At the PET-OMat-S (machine-learned potential) level, Nb₁₀FeCo (space group I4/mmm) shows an atomic volume of 17.1 Å^3/atom.
At the PET-OMat-S (machine-learned potential) level, YNi₄InAl₂ (space group C2/m) shows an atomic volume of 15.8 Å^3/atom.
At the PET-OMat-S (machine-learned potential) level, SrSiV₂O₈ (space group P3̄) shows an atomic volume of 14.0 Å^3/atom.
According to PET-OMat-S (machine-learned potential), CaLaPdAg (space group Pm) has an atomic volume of 26.5 Å^3/atom.
According to SevenNet-l3i5+D3(BJ) (machine-learned potential), Y₄Hf₃O₁₂ (space group P1̄) has an atomic volume of 13.2 Å^3/atom.
According to r2SCAN meta-GGA, Nb2Cr3Mo (space group R-3m) has an atomic volume of 14.6 Å^3/atom.
At the DFT (PBEsol) level, LaY₂Li₂Ag (space group I4mm) shows an atomic volume of 24.9 Å^3/atom.
At the r2SCAN meta-GGA level, NiBiO4 (space group I41md) shows an atomic volume of 11.6 Å^3/atom.
At the SevenNet-0 (machine-learned potential) level, KV2Cl6 (space group P-31m) shows an atomic volume of 27.7 Å^3/atom.
At the EAM (force field) level, Fe₂Co₃Pt₅ (space group P4/mmm) shows an atomic volume of 12.9 Å^3/atom.
At the r2SCAN meta-GGA level, Pd₆Ag₂B (space group Fm3̄m) shows an atomic volume of 14.7 Å^3/atom.
According to r2SCAN meta-GGA, Mg₂Hg₂SeS₃ (space group Pm) has an atomic volume of 25.1 Å^3/atom.
At the DFT (PBEsol) level, Ni2CuAl2 (space group P3m1) shows an atomic volume of 13.1 Å^3/atom.
At the HSE06 hybrid DFT level, ordered Cd₀.₈Zn₀.₂Se (space group I4̄) shows an atomic volume of 27.7 Å^3/atom.
According to GAM, Zr₃Ni₄Bi₂Sb₂ (space group I4̄2m) has an atomic volume of 21.5 Å^3/atom.
At the DFT-LDA level, Ga₅BAs₆ (space group Pm) shows an atomic volume of 20.7 Å^3/atom.
At the MACE-MPA-0 (machine-learned potential) level, LaMn₂B₂ (space group Fmmm) (remark: doubtful: it relaxed to a cell whose proportions differ from the given one's by over 8%) shows an atomic volume of 14.0 Å^3/atom.
According to r2SCAN+D3(BJ), Zr₂TiVTe₈ (space group C2/m) has an atomic volume of 28.4 Å^3/atom.
According to DFT (PBEsol), RbMgCrF₆ (space group P312) has an atomic volume of 16.0 Å^3/atom.
At the DFT (PBEsol) level, Sn₄BiP₂ (space group C2/m) shows an atomic volume of 25.0 Å^3/atom.
According to DFT (PBEsol), Mg2NF (space group I41/amd) has an atomic volume of 10.9 Å^3/atom. In the lab, it shows a volume of 11.00 Å³/atom (diffraction).
At the PET-OMat-S (machine-learned potential) level, V₂MoFe (space group Fm3̄m) shows an atomic volume of 13.1 Å^3/atom.
At the DFT (PBEsol) level, SrPtAs₂ (space group Cmcm) shows an atomic volume of 21.6 Å^3/atom.
According to DFT (PBEsol), Sc₂Ag₂C (space group R3̄m) has an atomic volume of 16.7 Å^3/atom.
At the OFR2 level, MgYAgAu (space group I4/mmm) shows an atomic volume of 20.1 Å^3/atom.
At the DFT (PBEsol) level, Ca2Bi2TeSe3Br2 (space group Cm) shows an atomic volume of 31.0 Å^3/atom.
At the PET-OMAD-S (machine-learned potential) level, Au6Sn2BiSb3 (space group Amm2) shows an atomic volume of 23.1 Å^3/atom.
According to SevenNet-0 (machine-learned potential), LaCu₄Al (space group Cmmm) has an atomic volume of 16.5 Å^3/atom.
According to DFT (PBEsol), Sr₂Bi₂NiTe₂O₁₂ (space group R3̄) has an atomic volume of 12.7 Å^3/atom.
At the r2SCAN meta-GGA level, Fe₂P (space group Pnma) (remark: doubtful: it relaxed to a cell whose proportions differ from the given one's by over 8%) shows an atomic volume of 11.1 Å^3/atom. As measured, Fe2P (P-62m) has a volume of 10.77 Å³/atom (diffraction).
According to r2SCAN meta-GGA, Pd₆AgZn₂ (space group Fmmm) has an atomic volume of 14.8 Å^3/atom.
According to r2SCAN meta-GGA, Pd₂CoNiSb₈ (space group P1̄) has an atomic volume of 21.7 Å^3/atom.